Computed values

1. Mg3P2 (trimagnesium diphosphide) in P-3m1: HSE06 hybrid DFT computed smallest direct gap 2.60 eV, D_calc 2.31 g/cm^3, formation energy ΔEcp relative to the most competing phases 32 meV per atom; vs lab value: Mg3P2 (Ia-3): band gap = 1.6 eV (approximate value); Mg3P2 (cubic, anti-Mn2O3 type, Ia-3): density = 2.06 g/cm³
2. (010)-oriented Tl2SiS3 surface in P-1: the study of adsorption in HSE06 (starting from r2SCAN+rVV10's structures) ΔE_ads(CO) at the HSE06 level -0.03 eV
3. Zr2CoCuGe2 in P3m1: r2SCAN meta-GGA magnetic moment 0.00 μB per atom
4. Ag2MgSiSe4 in Pc: a search for surface states (r2SCAN) computed total in-gap energy width of surface states 0.21 eV, computed extent of occupied surface states into the band gap 0.21 eV, computed energy depth to which empty surface states extend into the bandgap 0.00 eV
5. (10-1)-oriented Li2PdO3 surface in C2/m: r2SCAN+rVV10 specific surface energy 1.50 J/m²
6. Mg4HgS5 in R3m: HSE06 hybrid DFT computed smallest direct gap 2.28 eV
7. Al2Ge2O7 in C2/c: a fit to the RPA's screening (on r2SCAN's bands) inverse screening length 1.41 Å⁻¹
8. Rh7B3 in P63mc, carbon at an interstitial site (C_i): r2SCAN meta-GGA interstitial carbon binding energy -1.45 eV, change in cell volume induced by one extra carbon atom 10.5 Å3, change in total magnetic moment of the cell on adding one C atom 0.00 μB
9. Rb2(SeH)I in P21/m: evGW0 computed E_gap 5.90 eV
10. ReTe2Cl4 in I-4: HSE06 with spin-orbit coupling difference between the direct and fundamental band gaps (HSE06+SOC) 0.00 eV, HSE06 band gap reduction due to spin-orbit coupling 0.36 eV
11. Bi4O7 in P-1: HSE06 hybrid DFT computed E_gap 2.17 eV; vs lab value: band gap = 1.82 eV (powder, UV-vis diffuse reflectance)
12. Hf3MoCu2 in Cmmm: r2SCAN meta-GGA average volume per atom 17.2 Å³/atom
13. TeSe2 in P-3m1, non-spin-polarized: r2SCAN+D4 average volume per atom 27.7 Å³/atom
14. LaYO3 (lanthanum yttriate) in Ibca: HSE06, of the electrons alone, at long wavelengths birefringence Δn 0.008, RI 1.904
15. (110)-oriented MgSnAsP surface in I212121: r2SCAN+rVV10 specific surface energy 0.84 J/m²
16. NaPrSe2 in R-3m, interstitial Cl: r2SCAN meta-GGA (remark: 4f moments left out) interstitial chlorine binding energy -0.79 eV, change in cell volume induced by one extra chlorine atom 42.7 Å3, change in total magnetic moment of the cell on adding one Cl atom 1 μB
17. (231)-oriented TiRh4 surface in I4/m: r2SCAN meta-GGA work function φ 4.43 eV
18. Hf2Ni3Si in P63/mmc, (11-22) surface, no spin: r2SCAN meta-GGA specific surface energy 2.21 J/m²
19. (110)-oriented zinc-blende aluminum monophosphide surface in F-43m, against: Si: r2SCAN+rVV10 ionisation energy I at the semilocal level 5.95 eV, CBM depth below vacuum (semi-local functional) 4.08 eV
20. Cu2HfSe3 in C2/m, interstitial H: r2SCAN+rVV10, against HSE06's band edges distance of the deepest charge transition level from the closer band edge 0.40 eV, EC − ED 0.40 eV, defect acceptor level above the valence band edge 0.80 eV, ΔE_form(H_i, q = +1) at the VBM 1.08 eV
21. AgCu2AsS4 in I-42m, (112) surface: r2SCAN meta-GGA (remark: may be polar) specific surface energy 0.38 J/m²
22. Ra3WN4 in Pbca: HSE06 hybrid DFT computed smallest direct gap 2.60 eV
23. (100)-oriented LaPd2Ga2 surface in P4/nmm: r2SCAN meta-GGA work function φ 3.91 eV
24. PrSc15Mo8O48 in Fmm2: r2SCANh (remark: 4f moments left out) magnetic moment 0.00 μB per atom
25. Y3BiS6 in P21: r2SCAN meta-GGA ΔEf -1.89 eV/atom
26. δ′-Ti2N in I41/amd: r2SCAN meta-GGA shear modulus 115 GPa, Young's modulus E 287 GPa
27. Hg4CdTe5 in I-4m2: r2SCAN+rVV10 average volume per atom 34.7 Å³/atom
28. Cu2HgGeTe3S in Cm: r2SCAN+rVV10 shear modulus 23 GPa, Young's modulus E 61 GPa
29. SrPbCl2F2 in P4mm: HSE06 hybrid DFT computed smallest direct gap 5.30 eV, bandgap calculated with spin–orbit coupling (SOC) 4.77 eV, D_calc 5.49 g/cm^3, formation energy ΔEcp relative to the most competing phases 26 meV per atom
30. CaZrV2O8 in I-4: r2SCAN meta-GGA average volume per atom 11.2 Å³/atom
31. V3MoO6 in R3: r2SCAN+U+rVV10 largest atomic magnetic moment 1.59 μB, μ0M 0.00 T, magnetic energy difference ΔE = E_other − EFM (lowest-energy other order) -67 meV per magnetic atom
32. Ag2CdSiTeSe3 in Cm, gallium at an interstitial site (Ga_i): a hydrogen-like model (on r2SCAN+rVV10's band mass) (remark: a hydrogen-like estimate) EC − ED 0.02 eV